First-principles data

| Crystal | Space group | Functional | Remark | Result | measured |
|---|---|---|---|---|---|
| BaNd2CuO5 | #127 | r2SCAN0 | 4f moments left out | net moment 0.11 μB/atom | - |
| KTaO3 | Pm-3m | r2SCAN+D3 | - | calculated band gap 2.64 eV | band gap 3.6 eV (n-type) |
| Fe2B2O5 | P-1 | rev-vdW-DF2 | - | energy of formation -1.82 eV/atom | - |
| CeRhAs | #62 | rVV10 | - | volume 20.9 Å³/atom | volume 19.92 Å³/atom (diffraction) |
| CdO | Fm-3m | rev-vdW-DF2 | - | energy of formation -1.16 eV/atom | formation enthalpy -259.6 kJ/mol (298 K) |
| chalcopyrite zinc germanium diarsenide | #122 | rev-vdW-DF2 | - | lattice constant a 5.713 Å; lattice constant c 11.293 Å | a = 5.672, c = 11.153 Å (chalcopyrite, 298 K) |
| β-magnesium molybdate | #12 | MS2 | - | volume 13.3 Å³/atom | volume 13.23 Å³/atom (293 K, diffraction) |
| NaIn(TeO3)2 | #61 | rev-vdW-DF2 | - | lattice constant a 8.180 Å; lattice constant b 13.714 Å; lattice constant c 10.767 Å | a = 8.265, b = 13.568, c = 10.673 Å (298 K, diffraction, on the paper's own axes) |
| monoclinic copper difluoride | #14 | BLYP | in its own antiferromagnetic order | net moment 0.00 μB/atom | - |
| CsOs2O6 | #227 | r2SCAN+rVV10 | - | volume 14.4 Å³/atom | - |
| orthorhombic gadolinium ferrite | - | r2SCAN0 | - | bulk modulus 206 GPa | bulk modulus 182 GPa (GdFeO3-type perovskite, isothermal, from high-pressure compression) |
| olivine dimagnesium silicate | - | revPBE | - | isotropic shear modulus 68.9 GPa; isotropic Young's modulus 171 GPa; isotropic Poisson's ratio 0.241; elastic constant C11 172 GPa; elastic constant C12 62.4 GPa; elastic constant C13 54.2 GPa | shear modulus 82 GPa (olivine, 300 K), Young's modulus 201 GPa (orthorhombic, 293 K, polycrystal average from single-crystal data), Poisson's ratio 0.242 (forsterite) |
| WB4 | P63/mmc | RPBE | - | energy of formation -0.23 eV/atom | - |
| α-BeCl2 | Ibam | r²SCAN | - | lattice constant a 5.415 Å; lattice constant b 10.062 Å; lattice constant c 5.238 Å | a = 5.285, b = 9.807, c = 5.227 Å (diffraction, on the paper's own axes) |
| t-zirconium(IV) oxide | - | GGA-PBEsol | - | volume 11.1 Å³/atom | volume 11.16 Å³/atom (diffraction) |
| marcasite-type ruthenium diantimonide | - | r2SCAN+rVV10 | - | lattice constant a 5.964 Å; lattice constant b 6.693 Å; lattice constant c 3.197 Å | a = 5.951, b = 6.674, c = 3.179 Å (X-ray diffraction, on the paper's own axes) |